Simulation summary

Q: What does DFT (PBEsol) give for scheelite LuNbO4 in I41/a?
A: The cell volume per atom is 11.7 Å³ per atom.

Q: What does GW (G₀W₀@r2SCAN) give for sulfur in Pnnm?
A: The theoretical minimum direct band gap is 3.856 eV.

Task: estimate the r2SCAN meta-GGA result for PtPd2Zn6 in C2/m ((001) in-plane biaxial strain of -2.25%).
Answer: theoretical band gap 0.00 eV

Task: estimate the HSEsol result for ordered NbMoSe0.5Te3.5 in P3m1.
Answer: theoretical band gap 0.00 eV

Task: estimate the SevenNet-0 (machine-learned potential) result for CuIn2Bi in R3m ((0001) in-plane biaxial strain of +2.4%).
Answer: cell volume per atom 25.5 Å³ per atom

Task: estimate the SevenNet-0 (machine-learned potential) result for Mn3B4 in Immm (-1% biaxial strain in the (010) plane).
Answer: cell volume per atom 7.9 Å³ per atom
Experimentally, unstrained Mn3B4 (Immm) has a volume of 8.24 Å³/atom (diffraction).

Q: What does DFT (PBEsol) give for LiAlZr2O6 in Pmm2?
A: The conduction-band effective mass is 0.54 m_e.

Task: estimate the DFT (PBEsol) result for ordered W0.5Mo0.5P1.25As0.75 in Cm.
Answer: formation energy from the elements -0.39 eV per atom

Q: What does DFT (PBEsol) give for RuMo2SiN2 in P4mm?
A: The formation energy from the elements is -0.34 eV per atom.

Task: estimate the r2SCAN+rVV10 result for TaAu in Cmme (remark: doubtful: it includes the strain energy of another functional's geometry).
Answer: formation energy from the elements -0.11 eV per atom

Q: What does HISS give for L12 Pt3Sn in Pm-3m (+3.6% shear strain between [110] and [001])?
A: The D(E) averaged from about 0.2 eV below to about 0.2 eV above E_F is 0.218 states/eV per atom, the average Fermi velocity is 4.127 10⁵ m/s, the E_strain is 6.352 meV atom⁻¹ and the shear stress component is 3.487 GPa.

Q: What does vdW-DF3-opt2 give for CsHg in P-1?
A: The D(E) averaged from about 0.2 eV below to about 0.2 eV above E_F is 0.732 states/eV per atom.

Q: What does DFT (PBEsol) give for Ta2RuGe2 in P4/mbm (on the lattice of Hf2RuGe2)?
A: The C33 is 206.7 GPa, the C44 is 79.59 GPa, the Poisson's ratio (Voigt–Reuss–Hill average) is 0.279, the polycrystalline longitudinal elastic wave velocity v_l is 4.618 km s⁻¹, the aggregate shear-wave velocity V_S is 2.556 km s⁻¹ and the elastic Debye temperature θ_D is 331.5 K.

Q: What does GLLB-SC give for germanium disulfide in P42/nmc (+3% strain along [001], no Poisson relaxation)?
A: The theoretical band gap is 2.45 eV.
Experiment gives unstrained GeS2 (phase not stated) a band gap of 3.4 eV.

Task: estimate the sX-LDA result for ZnTeSe2 in C2/m (constrained to the HgTeSe2 lattice).
Answer: theoretical minimum direct band gap 0.402 eV

Q: What does HSE06 hybrid DFT give for HfRh6Sn in P4/mmm?
A: The theoretical band gap is 0.00 eV.